formula; space group; system; experiment; theory; V/N [Å³ per atom]
YNiGa2; Cmcm, no. 63; -; volume 17.18 Å³/atom (diffraction); r²SCAN; 17.1
YBi2O4I; P4/mmm; -; volume 18.14 Å³/atom (diffraction); HSE06+D3; 17.5
CoSn2Ge; Cmce, no. 64; -; -; r²SCAN; 19.0
Pt3Sb; Pm-3m, no. 221; -; -; r²SCAN; 16.7
Ac2BiAs; P4/mmm, no. 123; -; -; r²SCAN; 37.4
spinel Na2WO4; -; -; volume 13.59 Å³/atom (298 K, diffraction); r²SCAN; 13.4
GaAlO3; Pna21, no. 33; -; -; r²SCAN; 9.5
Sr3SnSe4; Pmm2; -; -; r2SCAN+rVV10; 29.9
Gd2CI2; P-3m1, no. 164; -; -; r2SCAN+rVV10; 27.7
LaRh; Cmcm; -; -; r2SCAN+rVV10; 23.2
GdCoP2; P4/nmm, no. 129; -; -; r²SCAN; 16.7
KTlCo2O4; I-4; -; -; r2SCAN+U; 15.3
Zr7Pd13; P-1, no. 2; treated as non-magnetic; -; r²SCAN; 17.3
Ti2CN; R-3m, no. 166; -; -; r²SCAN; 9.8
Na3ZnB5O10; P21/c; -; -; r²SCAN; 11.2
Ta3Si; P42/n; -; -; r²SCAN; 16.8